Q: What does revPBE give for the (101) surface of KFe2As2 [I4/mmm] (7.1 Å film)?
A: The magnetic moment per atom is 0.65 μB/atom.

Q: What does PBE give for the (100) surface of HgZn4Se4Te [Imm2] (6.3 Å film)?
A: The average distance from each atom to its closest neighbor is 2.495 angstrom, the z$_{max}$ − z$_{min}$ of the slab's atomic positions is 4.726 angstrom and the closest atom–atom distance is 2.443 angstrom.

Task: estimate the PBE result for the (100) surface of Au3In [Pmmn] (9.4 Å film).
Answer: density of electronic states g(E) within roughly 0.2 eV on either side of the Fermi level 0.369 states/eV per atom

Q: What does PBE give for Zn substituting for Al in SrAl2Si2 [P-3m1] (1 in 12)?
A: The a-axis length is 4.198 angstrom, the lattice parameter c is 7.464 angstrom, the doped-site bond distance d$_{avg}$, averaged over the 4 nearest neighbours is 2.566 angstrom and the lattice volume change on a per-atom basis is -0.024 %.

Q: What does PBE give for an Al$_{\mathrm{Zn}}$ center in Pt$_{6}$ZnSn [P4/mmm] (1 in 4)?
A: The a-axis length is 5.648 angstrom, the lattice parameter c is 3.992 angstrom, the doped-site bond distance d$_{avg}$, averaged over the 12 nearest neighbours is 2.787 angstrom and the lattice volume change on a per-atom basis is -0.108 %.

Q: What does r2SCAN+rVV10 give for the (1 1 0) surface plane of indium monotelluride [C2/m] (8.3 Å film)?
A: The valence band maximum below the vacuum level is 5.39 eV.

Task: estimate the LDA result for a neutral Va$_{\mathrm{B}}$ center (site 2 of 2) in ScVB$_{4}$ [Pmmm] (24-atom cell).
Answer: density of electronic states g(E) within roughly 0.4 eV on either side of the Fermi level 0.335 states/eV per atom

Q: What does PBE+D3(BJ) give for an isolated sheet of 1T-hafnium diselenide [P$\bar{3}$m1] (4 layers)?
A: The electron affinity is 5.09 eV.

Task: estimate the rSCAN result for γ-stannous fluoride.
Answer: theoretical minimum direct band gap 4.171 eV

Task: estimate the PBE result for the (1 1 0) surface plane of B2 CoFe (11.9 Å film).
Answer: magnetic moment per atom 2.26 μB/atom

Q: What does PBEsol give for the (0 0 1) surface plane of lautite (CuAsS) (10.7 Å film)?
A: The density of electronic states g(E) within roughly 0.2 eV on either side of the Fermi level is 0.421 states/eV per atom.

Q: What does r2SCAN give for the (1 1 0) surface plane of stishovite (silica) (15.0 Å film)?
A: The valence band maximum below the vacuum level is 8.30 eV.
Measurements on SiO2 (amorphous) find an ionisation energy of 9.4 eV.

Task: estimate the PBEsol result for the (0001) surface plane of rhombohedral antimony [R$\bar{3}$m] (14.7 Å film).
Answer: work function 4.26 eV
Experiment gives Sb (rhombohedral, R-3m) a work function of 4.6 eV.

Q: What does PBE give for N substituting for O in Ba2LaSbO6 [R-3] (1 in 24)?
A: The theoretical max. energy gap near E$_{F}$ is 2.550 eV and the theoretical HOMO-LUMO gap is 0.572 eV.

Q: What does r2SCAN+D3(BJ) give for yttrium monochloride [R$\bar{3}$m]?
A: The V/N is 28.0 Å³/atom.

Q: What does PBEsol give for a neutral Vac$_{\mathrm{C}}$ center (site 2 of 2) in ordered Ge$_{2.5}$Si$_{0.5}$C [P3m1] (32-atom cell)?
A: The mean radial displacement of the defect's first coordination shell (positive outward) is -0.282 angstrom and the maximum atomic displacement in the host lattice is 1.431 angstrom.

Q: What does PBE give for the (11-20) surface of Pb2SSe [R-3m] (8.6 Å film)?
A: The electron affinity is 3.43 eV.

Q: What does PBE give for Ga$_{3}$AsSb$_{2}$ [P3m1] (remark: doubtful)?
A: The density of electronic states g(E) within roughly 0.4 eV on either side of the Fermi level is 0.045 states/eV per atom.

Q: What does PW91 give for the (110) surface of BNbO4 [I41/amd] (4.4 Å film)?
A: The theoretical band gap E$_{g}$ is 2.37 eV.

Q: What does PBE+D3 give for a Si$_{\mathrm{As}}$ center in proustite silver thioarsenite (25% Si)?
A: The theoretical HOMO-LUMO gap is 0.193 eV.

Q: What does r2SCAN give for the (0 1 0) surface plane of HfWO$_{4}$ [Cmmm] (6.9 Å film)?
A: The γ$_{surf}$ is 0.99 J/m^2.

Q: What does SevenNet-0 (machine-learned potential) give for a neutral As$_{\mathrm{P}}$ center in ordered AlP$_{0.5}$As$_{0.5}$ [R3m] (under +1.2% of biaxial strain in the (0001) plane ({111} on the underlying cubic axes), 52-atom cell, from the pure elements)?
A: The ΔE$_{f}$ is 0.30 eV.

Q: What does PBE give for a neutral Co vacancy (next to 8 Al, 1 Co and 1 Rh) in RhPtCo3Al10 [Pm] (30-atom cell)?
A: The density of electronic states g(E) within roughly 0.4 eV on either side of the Fermi level is 0.427 states/eV per atom.

Q: What does rev-vdW-DF2 give for a sheet of orthorhombic GeS [Pnma] (2 layers)?
A: The valence band maximum below the vacuum level is 5.11 eV.
Measurements on GeS (orthorhombic (GeS-type, Pnma)) find an ionisation energy of 5.7 eV (photoemission).